Computed values

Hf2Sn2PI in P4mm was studied in LDA, where its theoretical band gap equals 0.0 eV.
beta-LiAl in Fd-3m (+2% uniaxial strain along [001]) was studied in PBE, where its mean atomic volume equals 16 A^3/atom.
Within HSE06@PBE, Na2AuP in No. 63 (+0.5% uniaxial strain along [001]) is found to have a theoretical E_g^dir of 0.812 eV.
Zn5HgS6 in No. 156 was studied in SevenNet-0 (machine-learned potential), where its heat of formation equals -0.7 eV per atom.
In2CeAs2 in No. 164 was studied in PBE, where its theoretical band gap equals 0.0 eV.
SrCuOS in Pm was studied in r2SCAN, where its theoretical band gap equals 0.0 eV.
Si2GeO6 in No. 21 (+2% biaxial strain in the (100) plane) was studied in GLLB-SC, where its theoretical band gap equals 7.7 eV.
Within PET-OMat-S (machine-learned potential), cubic SrSi2 (remark: without LO-TO splitting) is found to have a highest Γ-point phonon frequency of 404 cm⁻¹.
PdFeZn2 in No. 123 was studied in SevenNet-0 (machine-learned potential) (remark: doubtful: it relaxed to a cell whose proportions differ from the given one's by over 8%; without LO-TO splitting), where its highest Γ-point phonon frequency equals 227 cm⁻¹.
Within PBE, Cd2CrMoO8 in No. 119 (remark: doubtful) is found to have a mean atomic volume of 14 A^3/atom.
Within PBE, AgVS2 in No. 12 is found to have a theoretical band gap of 0.0 eV.
Within PBE, FeCoSi in No. 164 (+1.2% biaxial strain in the (0001) plane) (remark: doubtful) is found to have a density of states within about 0.2 eV of the Fermi energy of 0.479 states/eV per atom, a near-E_F spin polarization of 7.75 % and an E(ε) − E(0) of 4.030 meV per atom.
Within r2SCAN, EuH2 in No. 225 (remark: without LO-TO splitting) is found to have a highest Γ-point phonon frequency of 960 cm⁻¹.
thenardite (Na2SO4) (+1.5% biaxial strain in the (001) plane) was studied in PBEsol, where its effective mass of electrons equals 0.53 m_e.
Ti2AlCu in P4mm was studied in PBEsol, where its resistivity–mean free path product in the basal plane equals 9.747 10⁻¹⁶ Ω m² and its c-axis resistivity–mean free path product equals 20.43 10⁻¹⁶ Ω m².
HfTiBN in No. 160 was studied in PBE, where its density of states within about 0.2 eV of the Fermi energy equals 0.223 states/eV per atom and its average Fermi velocity equals 4.178 10⁵ m/s.
Within PBEsol, matlockite-type BaFBr in No. 129 (+2.4% uniaxial strain along [110]) is found to have a lattice parameter along the a axis of 4.507 Å, a cell length c of 7.277 Å, a calculated density of 5.308 g cm⁻³, a mean NN distance of 2.879 Å, a minimum first-shell distance around F of 2.647 Å and a longest F bond length in the first coordination shell of 2.647 Å. Experimentally, unstrained BaFBr (tetragonal, P4/nmm) has a density of 4.96 g/cm³. Experimentally, unstrained BaFBr (PbFCl type, P4/nmm) has a = 4.503, c = 7.435 Å.
Within PET-MAD-S 1.6 (machine-learned potential), MgHg2Zn5Te8 in No. 156 is found to have an elastic tensor component C44 of 15.48 GPa.
Within PBE, Cd2Zn6SeS5Te2 in No. 35 (-1% biaxial strain in the (001) plane) is found to have a longest Cd bond length in the first coordination shell of 2.639 Å and an out-of-plane strain ε_⊥ for the (001) orientation of 1.174 %.
hcp Cu (-2% biaxial strain in the (0001) plane) was studied in PBE, where its mean atomic volume equals 12 A^3/atom. As measured, unstrained Cu (Fm-3m) has a volume of 11.79 Å³/atom (293 K, diffraction).
TiFe in No. 221 was studied in PBE, where its lattice parameter along the a axis equals 2.950 Å, its calculated density equals 6.710 g cm⁻³ and its mean NN distance equals 2.555 Å. Experiment gives TiFe (Pm-3m) a = 2.976 Å (bcc) and a density of 6.5 g/cm³ (298 K, as-cast).
Si7C6Ge in R3m (at 4 GPa) was studied in rev-vdW-DF2, where its lattice parameter along the a axis equals 3.047 Å, its cell length c equals 60.45 Å, its calculated density equals 3.498 g cm⁻³, its mean NN distance equals 1.916 Å, its minimum first-shell distance around Si equals 1.867 Å and its longest Si bond length in the first coordination shell equals 1.901 Å.
Within MACE-MPA-0 (machine-learned potential), Fe4Co3Ni in No. 123 (+1.5% uniaxial strain along [110], other dimensions held) is found to have an E(ε) − E(0) of 2.064 meV per atom and a σ (uniaxial, tension positive) of 3.722 GPa.
Within PBE+D3(BJ), WMoS3Se in No. 156 is found to have an elastic tensor component C33 of 65.74 GPa, an elastic tensor component C44 of 21.70 GPa and a ν_H of 0.200.
Ag2Ni3P in No. 166 was studied in PBE, where its density of states within about 0.2 eV of the Fermi energy equals 0.703 states/eV per atom.
Within PBE, Zr7C3N4 in No. 12 (+0.8% biaxial strain in the (001) plane) is found to have a density of states within about 0.4 eV of the Fermi energy of 0.272 states/eV per atom, an E(ε) − E(0) of 2.380 meV per atom and a mean in-plane stress σ_∥ (positive = tensile) of 3.942 GPa.
Within MACE-MPA-0 (machine-learned potential), Pb2GaNbO6 in No. 38 is found to have a lowest optical phonon frequency at Γ (imaginary shown as negative) of 44.92 cm⁻¹.
TaWN2 in P4/mmm was studied in r2SCAN, where its heat of formation equals -0.4 eV per atom.
BaSrHfTiO6 in No. 25 (-4.5% biaxial strain in the (001) plane) was studied in PET-MAD-S 1.6 (machine-learned potential), where its E(ε) − E(0) equals 57.39 meV per atom and its mean in-plane stress σ_∥ (positive = tensile) equals -12.51 GPa.
Within PET-OMat-S+D3(BJ) (machine-learned potential), CsCdF3 in No. 221 (on the lattice of CsPbF3) (remark: without LO-TO splitting) is found to have a highest Γ-point phonon frequency of 186 cm⁻¹.
Within HSE06@PBE, cubic perovskite BiAlO3 in Pm-3m is found to have a theoretical band gap of 3.0 eV.
Within PBE+D3(BJ), AlB3N2P2 in No. 156 (-1.2% biaxial strain in the (0001) plane) (remark: doubtful) is found to have an E(ε) − E(0) of 6.429 meV per atom.